Calculated properties

Ge₅Si₄Sn (Cm) by DFT (PBEsol) → formation enthalpy 0.04 eV per atom
LiNbO3-type ZnGeO3 (R3c), -1% biaxial strain in the (10-10) plane by GLLB-SC → average electron effective mass 0.25 m_0
MoSSe (P-3m1), +1.6% (0001) biaxial strain, out-of-plane dimension fixed by r²SCAN+D3(BJ) → calculated smallest direct gap 0.661 eV
AlGaO₆Zn₃ (R3m), +3% [0001] uniaxial strain by SevenNet-0 (machine-learned potential) → strain energy 6.781 meV per atom, uniaxial stress (tension positive) 6.520 GPa
AgMn₃N (P-4m2) by PET-OMat-S (machine-learned potential) (remark: doubtful) → atomic volume 12.8 Å^3/atom [observed: AgMn3N (Pm-3m): volume = 12.99 Å³/atom (diffraction)]
AlGaTe₂, two-dimensional structure, biaxial strain ε∥ = -1.6% by DFT (r2SCAN) → calculated smallest direct gap 2.912 eV
BiFO (R-3m), -2.4% equibiaxial strain in (0001) by DFT (PBEsol) → strain energy 10.08 meV per atom, mean in-plane stress σ∥ (positive = tensile) -4.228 GPa
Ni₄PtSi₃ (R3) by DFT (PBE) → formation enthalpy -0.44 eV per atom
Cr₂In₂K₂O₇ (P-3m1) by DFT (r2SCAN) → net magnetization 0.00 μB per atom
Bi₆PbTe₁₀ (R-3m), -2.25% equibiaxial strain in (0001) by GFN1-xTB (tight binding) → atomic volume 30.0 Å^3/atom [observed: unstrained Bi6PbTe10 (R-3m): volume = 33.75 Å³/atom (diffraction)]
O₂Sc₂Te (I4/mmm) by MACE-MPA-0 (machine-learned potential) → B0 83 GPa
CaFeO₆Si₂ (C2/c) by DFT (PBEsol) (remark: doubtful: the gap is so narrow that the bands may be inverted) → directionally averaged hole effective mass (harmonic mean) 2.931 m_0
SZn (P3m1) by DFT (PBEsol) → average electron effective mass 0.17 m_0 [observed: SZn (phase not stated): electron mass = 0.28 m_e (300 K)]
AlBiN₃Sc (P3m1) by PET-MAD-S 1.6 (machine-learned potential) → atomic volume 12.0 Å^3/atom
AlIn₂N₆Sc₃ (P3m1) by PET-MAD-S 1.6 (machine-learned potential) → formation enthalpy -1.22 eV per atom
MoW (Ama2), +1.6% equibiaxial strain in (010) by DFT (r2SCAN) → longest W–neighbour distance in the first coordination sphere 3.149 angstrom, out-of-plane strain ε⊥ for the (010) orientation -1.406 %
GeSi₃Ti₃Zr (Pm), -1.5% equibiaxial strain in (001) by DFT (PBEsol) → longest Zr–neighbour distance in the first coordination sphere 2.908 angstrom, out-of-plane strain ε⊥ for the (001) orientation 1.466 %
NaCl-type BaSe, +1.5% equibiaxial strain in (001) by GW (G0W0@PBE) → calculated energy gap 3.05 eV [observed: unstrained BaSe (NaCl type, Fm-3m): band gap = 3.42 eV (single crystal, 2 K, indirect, X conduction band to Γ valence band)]
KNbO₆SbSr (F-43m) by DFT (r2SCAN) → formation enthalpy -2.46 eV per atom
GeO₄Si (Cmmm), +0.5% equibiaxial strain in (100) by DFT (PBE) → atomic volume 8.9 Å^3/atom
Cl₃Cu₄I (P-43m), -2% equibiaxial strain in (111) by GLLB-SC → average electron effective mass 0.27 m_0
Br₂H₂K₂Zn (P4/mmm) by MACE-MPA-0+D3(BJ) (machine-learned potential) (remark: without LO-TO splitting) → ω_max(Γ) 931 cm⁻¹
F₅SiY₃ (P-62m) by optB88-vdW (remark: doubtful: the gap is so narrow that the bands may be crossed or inverted) → calculated energy gap 0.12 eV
Ga₂O₆SrTi (P4/mmm) by MACE-MPA-0 (machine-learned potential) (remark: without LO-TO splitting) → ω_max(Γ) 767 cm⁻¹
HgSb₃ (Pm-3m) by DFT (PBE) (remark: doubtful) → average Fermi velocity 6.225 10⁵ m/s
cubic SrZrO3 (Pm-3m), at 5 GPa, started as Pmmm by SCAN → calculated energy gap 4.06 eV
AgMo (Cmmm), +2% strain along [001], no Poisson relaxation by DFT (PBE) → density of states within about 0.2 eV of the Fermi energy 0.742 states/eV per atom, strain energy 4.512 meV per atom, uniaxial stress (tension positive) 4.445 GPa
Ga2AlInAs3Sb (Pmm2), -3% biaxial strain in the (010) plane by DFT (PBEsol) → density of states within about 0.2 eV of the Fermi energy 0.043 states/eV per atom, mean in-plane stress σ∥ (positive = tensile) -3.743 GPa
AlBSb₂ (R3m) by DFT (LDA) → calculated energy gap 0.00 eV
ClK₄P (R-3m) by DFT (PBEsol) → Hill shear modulus 6.20 GPa, VRH Young's modulus 15.68 GPa, C11 24.05 GPa, C12 8.87 GPa, C13 6.65 GPa, C33 12.73 GPa
Mo₂SeTe₃ (Pm), +1% equibiaxial strain in (001) by rev-vdW-DF2 → density of states within about 0.4 eV of the Fermi energy 0.376 states/eV per atom, strain energy 2.196 meV per atom, mean in-plane stress σ∥ (positive = tensile) 1.474 GPa
Co₃GePd₃Si₂ (P-6) by DFT (PBEsol) → density of states within about 0.2 eV of the Fermi energy 0.911 states/eV per atom, spin polarisation in the vicinity of the Fermi level -45.20 %, largest on-site spin moment 0.535 μB